Task: estimate the r2SCAN result for the (10-11) CaIr2O6 surface (P-31m) (13.2 Å film) (remark: doubtful).
Answer: surface energy γ 0.87 J/m²

Q: What does HSE06 give for a (10-10) surface slab of Ti3Ni3GeSi2 (about 10 Å thick (on the ordered crystal's own axes), with V for the outermost Si)?
A: The calculated Eg is 0.00 eV.

Q: What does LDA give for an atomically thin sheet of Bi3InSb2Te9 (Cm) (2 layers) (remark: doubtful)?
A: The electron affinity (EA) is 4.84 eV.

Q: What does HSE06 give for a neutral Ga-on-V antisite (site 1 of 2) in HfV6Ga6 (Immm) (26-atom cell)?
A: The near-Fermi-level density of states (DOS, window half-width ≈ 0.4 eV) is 0.495 states/eV per atom.

Task: estimate the PBEsol result for the (010) Pb2Sn2HgS5 surface (Cm) (6.2 Å film).
Answer: VBM depth below vacuum 4.56 eV

Q: What does r2SCAN give for a neutral Cl vacancy (site 2 of 2) in CaInCl3 (Cmcm) (30-atom cell)?
A: The calculated largest gap near EF is 2.321 eV and the calculated HOMO-LUMO energy gap ΔEHL is 0.778 eV.

Task: estimate the HSE06 result for a (100) film of LaAg4Al2 (about 10 Å thick (on the ordered crystal's own axes), with Li for the outermost Ag).
Answer: vacuum work function 2.84 eV

Task: estimate the PBEsol result for a (11-20) surface slab of LiCeCu2P2 (about 8 Å thick, with Lu for the outermost Ce).
Answer: calculated Eg 0.00 eV

Q: What does WC give for Co2Ga2Ge (P-3m1)?
A: The near-Fermi-level density of states (DOS, window half-width ≈ 0.2 eV) is 0.662 states/eV per atom.

Task: estimate the PBEsol result for Au2Cu3AgIn8 (P1).
Answer: V/N 20.2 Å³ per atom

Q: What does PBEsol give for Ir2NiGe4 (C2/m)?
A: The ΔHf is -0.27 eV/atom.

Q: What does r2SCAN give for a (0001) film of Mn2Bi3 (about 9 Å thick)?
A: The vacuum work function is 3.96 eV.

Task: estimate the mBEEF result for Sc8Au6InSn (C2/m) (remark: doubtful: it includes the strain energy of another functional's geometry).
Answer: ΔHf -0.90 eV/atom

Task: estimate the HSE06 result for Ir at the Rh position in WRh3 (P63/mmc) (1 in 18).
Answer: substitution energy E_sub -0.12 eV

Task: estimate the r2SCAN result for strontium tin oxide (SrSnO3) (R-3c).
Answer: V/N 13.3 Å³ per atom
Experiment gives SrSnO3 (Pnma) a volume of 13.07 Å³/atom (diffraction).

Task: estimate the PBEsol result for Sn5HgSe6 (C2/m).
Answer: V/N 25.7 Å³ per atom